Calculated properties

formula & space group & case & functional & remark & result & measured \\
\hline
SeO2 & P42/mbc & -3.6% uniaxial strain along [100] & PET-OMat-S+D3(BJ) (machine-learned potential) & - & volume per atom 14.8 Å^3/atom & unstrained SeO2 (P42/mbc): volume = 14.58 Å³/atom (139 K, diffraction) \\
paramontroseite vanadium dioxide & - & - & r²SCAN & - & magnetization M 0.33 Bohr magnetons per atom & - \\
CoAu$_5$Al$_2$Bi$_2$ & P3m1, trigonal & lattice fixed to that of CoAu$_5$In$_2$Bi$_2$ & r²SCAN & - & nearest-neighbor distance averaged over all atoms 2.671 Å; average Al-site bond length (11 nearest neighbors) 3.142 Å & - \\
Cu$_2$C$_2$N$_2$TeSe & P3m1, trigonal & - & MACE-MPA-0 (machine-learned potential) & - & formation energy from the elements 0.22 eV per atom & - \\
CaMgMnGa$_2$ & P4/mmm, tetragonal & - & GGA-PBEsol & - & formation energy from the elements -0.06 eV per atom & - \\
TiNb2MoS8 & Imm2 & at 0.5 GPa & r²SCAN+D3(BJ) & - & longest center-to-vertex distance in the Nb coordination polyhedron 2.464 Å; volumetric change -1.131 % & - \\
Ni$_3$Mn$_3$Ga$_2$ & Pmmm, orthorhombic & lattice fixed to that of Ni$_3$Zn$_3$Ga$_2$ & r²SCAN & - & longitudinal sound velocity v$_l$ (polycrystalline) 5.558 km/s; transverse sound velocity v$_t$ of the polycrystalline aggregate 2.933 km/s; θ$_D$ from elastic constants 422.0 K & - \\
Nb4FeCu3 & P4/mmm & - & r²SCAN & - & volume per atom 14.7 Å^3/atom & - \\
UAu2Si2 & P4/nmm & - & rVV10 & not the ground state & magnetization M 0.52 Bohr magnetons per atom & - \\
Zr$_4$SiN$_5$ & R-3m, rhombohedral & - & rMS-RPBEl & - & formation energy from the elements -1.16 eV per atom & - \\
HfPdAgAl & P-43m & - & optB86b-vdW & doubtful: it includes the strain energy of another functional's geometry & energy relative to the F-43m ordering -3.522 meV atom⁻¹ & - \\
Na$_2$ZnMnCl$_6$ & R3, rhombohedral & - & PBEsol+DMFT & - & largest persistent d-electron local moment in the paramagnet 4.850 μ_B; maximum equal-time d-shell moment 4.865 μ_B & - \\
Co$_2$Ni$_3$Si$_{10}$ & Immm, orthorhombic & biaxially strained by -1.2% in the (001) plane & LDA & - & average DOS within approximately ±0.4 eV of the Fermi level 0.172 states/eV per atom & - \\
Lu$_6$PdIn$_2$ & P-62m, hexagonal & - & PET-OMat-S (machine-learned potential) & - & elastic stiffness constant C$_{44}$ 32.54 GPa; ν$_{VRH}$ 0.305; longitudinal sound velocity v$_l$ (polycrystalline) 3.014 km/s; transverse sound velocity v$_t$ of the polycrystalline aggregate 1.597 km/s; θ$_D$ from elastic constants 179.1 K & - \\
RhIn2 & Fm-3m & - & r²SCAN & - & formation energy from the elements -0.40 eV per atom & - \\
InGa$_3$Al$_2$N$_6$ & C222, orthorhombic & biaxially strained by -3% in the (001) plane & evGW0@PBEsol & - & calculated electronic band gap 3.10 eV & - \\